| formula | symmetry | system | theory | atomic volume [A^3/atom] | measured |
|---|---|---|---|---|---|
| trigonal intermetallic Mg2Y3Al | P-3m1 | - | HSE06 hybrid DFT | 25.9 | - |
| tetragonal zirconium titanium copper nitride (ZrTi2CuN) | P4/mmm | - | HSE06 hybrid DFT | 14.5 | - |
| rhombohedral intermetallic Ba2IrCu | R3m | +1.5% biaxial strain in the (0001) plane | r2SCAN+SOC | 36.2 | - |
| ferroelectric LiTaO3 | R3c | - | vdW-DF-cx | 10.6 | volume = 10.56 Å³/atom (diffraction) |
| Ba2BiSbO6 | R-3 | - | MACE-MPA-0 (machine-learned potential) | 16.3 | volume = 15.66 Å³/atom (diffraction) |
| CaMg2Ga4 | I4/mmm | - | r2SCAN+SOC | 20.0 | - |
| hexagonal indium phosphide (InP) | P-6m2 | - | GFN1-xTB (tight binding) | 20.8 | InP (F-43m): volume = 25.27 Å³/atom (diffraction) |
| trigonal Zr3NbSi2C2 | P3m1 | - | r2SCAN meta-GGA | 15.6 | - |
| full-Heusler HfPd2In | - | - | OFR2 | 17.2 | - |
| TaHfW3 | I4mm | - | r2SCAN meta-GGA | 17.2 | - |
| orthorhombic intermetallic Rh2PtCu2Al3 | Cmm2 | - | DFT-LDA | 13.1 | - |
| rhombohedral niobium molybdenum sulfide (Nb3MoS8) | R3m | -3% biaxial strain in the (0001) plane | rVV10 | 18.6 | - |
| TiZn2Si | P4/mmm | - | r2SCAN meta-GGA | 14.0 | - |
| rhombohedral intermetallic BaLa2Ru | R3m | - | BEEF-vdW | 39.0 | - |
| orthorhombic gallium antimonide (GaSb) | Cmc21 | - | DFT (PBEsol) | 28.5 | - |
| orthorhombic intermetallic Nb3Al5 | Cmmm | - | DFT (PBEsol) | 16.1 | - |